RPBE gives the (110) facet of Ti2V2Co (space group I4/mmm) (remark: on (110)) a RPBE activation energy for N2 dissociation from the gas phase of 0.00 eV. HSE06 gives ZnAlSbTe (space group R3m) a net spin moment of 0.00 μB per atom. r2SCAN gives Cd32O30(O2)F (space group R-3m) (ISPIN = 1) a density of 8.03 g/cc, an E_coh of 3.17 eV/atom and an electronic DOS g(EF) of 0.023 per eV per atom. RPBE predicts that the (110) facet of BaCu3O4 (space group Cmmm) (remark: relaxed again to a volume 9% larger than its try's) has a RPBE Ead(OH) of -0.14 eV. band alignment (HSE06, as a correction to r²SCAN+rVV10) predicts that the (0001) facet of K2PbBe2F8 (space group R-3m) (remark: the crystal distorts in a learned potential) has a minimum band offset relative to GaAs (HSE06) of 1.47 eV, a hole barrier height Φh from GaAs (HSE06, most stable facet) of 1.47 eV and a conduction-band discontinuity with respect to GaAs (HSE06 hybrid functional, lowest-energy surface) of 4.20 eV. r²SCAN+rVV10 predicts that the (10-14) facet of YScS2 (space group R-3m) has a surface energy per unit area of 0.80 J/m2. GW (G₀W₀@r²SCAN) predicts that ZnCN2 (space group I-42d) (start: r²SCAN) has a calculated energy band gap of 5.63 eV. In experiments on it, the band gap is 4.32 eV (indirect gap). r2SCAN gives γ-ZrNiH3 a B0 of 161 GPa. r2SCAN gives Ni2O(PO4) (space group I41/amd) a volume of 10.3 Å³/atom. PBEsol predicts that the (21-30) facet of WCo (space group P6_3/mmc) (ISPIN = 1) has a WF of 4.61 eV. HSE06 gives HfWO5 (space group C2/c) a formation energy per atom of -2.68 eV/atom. r2SCAN predicts that HfPtZn2 (space group F-43m) has a shear modulus of 24 GPa and a Young's modulus E of 67 GPa. r2SCAN predicts that Rb2Bi3 (space group Immm) has a density of 6.29 g/cc, a decomposition energy (negative if stable) of 39 meV atom⁻¹, an E_coh of 2.04 eV/atom and an electronic DOS g(EF) of 0.31 per eV per atom. r²SCAN+rVV10 predicts that Hf4TiN4 (space group I4/m) (remark: the magnetic order is undecided) has a largest atom-resolved magnetic moment of 0.14 μ_B, a saturation magnetisation μ_0M_s of 0.03 T, an abs(P(EF)) of 24 % and a ferromagnetic stabilization energy relative to the lowest competing magnetic order of 0.0 meV per magnetic atom. r2SCAN predicts that the (110) facet of Mg2AgGa3 (space group Pmm2) (remark: perhaps lowered by a distortion) has a surface energy per unit area of 0.67 J/m2. r²SCAN, against HSE06's band edges predicts that N substituting for Se in Cu2MgSiSe3S (space group Cm) has an acceptor level above the VBM of 0.56 eV and a depth of the deepest CTL from the closest band edge of 0.56 eV. r²SCAN+rVV10 predicts that the (110) surface of ZnGa2GeN4 (space group I-42m) has an IE (semilocal DFT) of 6.18 eV and a semilocal EA of 4.08 eV. r²SCAN+rVV10 predicts that Sr2TaN3 (space group C2/c) has a shear modulus of 42 GPa and a Young's modulus E of 108 GPa. G₀W₀@r²SCAN gives B2CS (space group I-42d) a calculated min. direct gap (G0W0, incl. SOC) of 2.50 eV and a calculated energy of the minimum direct gap above Eg in G₀W₀ with SO coupling of 0.00 eV. DD-r²SCANH with spin-orbit coupling predicts that ordered Mg0.2Cd0.8Se (space group I-4) has a minimum direct energy gap less the fundamental gap with the dielectric-dependent hybrid DD-r²SCANH of 0.00 eV. r²SCAN+rVV10 gives AgNb2Te4 (space group Pm) a B0 of 56 GPa. r2SCAN predicts that the (011) facet of Y2Si (space group Cmcm) has a WF of 3.39 eV. HSE06 gives AgCuS (space group Cmcm) a calculated energy band gap of 1.20 eV. When AgCuS (room-temperature orthorhombic (beta), Cmc21) is measured, the band gap is 0.9 eV (optical diffuse reflectance). r2SCAN predicts that the (01-15) facet of Ca2Pd3Cu (space group R-3m) has a WF of 3.37 eV.